According to DD-RSH-CAM, HgCdC4N4S4 (I-4) has a computed band gap of 5.00 eV. In the lab, it shows a band gap of 3.27 eV.